Calculated properties

## yttrium metaborate (Pbcn)
r2SCAN+rVV10 results
atomic volume: 9.6 Å3/atom

## lithium orthosilicate (Cmcm)
r²SCAN results
atomic volume: 8.9 Å3/atom

## TmCuO2 (P6_3/mmc)
HSE06 results
atomic volume: 14.7 Å3/atom

## CaTh4(AsO4)6 (P1)
r²SCAN results
atomic volume: 15.2 Å3/atom

## Hf6N (Pmma)
r²SCAN results
atomic volume: 19.6 Å3/atom

## Sr2Al2Ge2Te (R-3m)
r²SCAN results
atomic volume: 26.9 Å3/atom

## LiAgIn2S4 (I-42m)
r2SCAN+rVV10 results
atomic volume: 23.2 Å3/atom

## Cs4In3AlTe8 (Cc)
r2SCAN+rVV10 results
atomic volume: 42.0 Å3/atom

## TlErZnS3 (R3m)
r2SCAN+rVV10 results
atomic volume: 23.3 Å3/atom

## CsSiTe2 (I-42m)
r²SCAN results
atomic volume: 54.1 Å3/atom

## potassium metasilicate (Cmcm)
r²SCAN results
atomic volume: 16.5 Å3/atom
observed: K2SiO3 (P21/c): volume 16.80 Å³/atom (diffraction)

## SrCa2GeS4 (P3m1)
r²SCAN results
atomic volume: 24.3 Å3/atom

## PtIn32Sb31 (Cm)
r2SCAN+rVV10 results
atomic volume: 34.4 Å3/atom

## Zn6Ti13O32 (P2/m)
HSE06 results
atomic volume: 10.8 Å3/atom

## AsS3 (P1)
r2SCAN+rVV10 results
atomic volume: 26.0 Å3/atom

## LiB6C (Immm)
r²SCAN results
atomic volume: 7.0 Å3/atom

## Zn5Se4F2 (I4_1/amd)
r2SCAN+rVV10 results
atomic volume: 19.9 Å3/atom

## Li47MoO23N (Pm)
r²SCAN results
atomic volume: 7.9 Å3/atom

## Zn4Be3Si3O12S (P-43n)
r²SCAN results
atomic volume: 11.6 Å3/atom

## Ti4MoB2HSe (I4/mcm)
PBEsol results
atomic volume: 11.5 Å3/atom

## In4SeS4 (Cm)
r2SCAN+rVV10 results
atomic volume: 24.8 Å3/atom

## Mg23PtN16 (P1)
r2SCANh results
atomic volume: 12.2 Å3/atom

## Ti3Ru2Pd2 (I4/mmm)
r²SCAN results
atomic volume: 14.8 Å3/atom

## neodymium oxyselenide (P-3m1), spin-paired calculation
r²SCAN results
atomic volume: 19.6 Å3/atom
observed: Nd2O2Se (P-3m1): volume 19.12 Å³/atom (diffraction)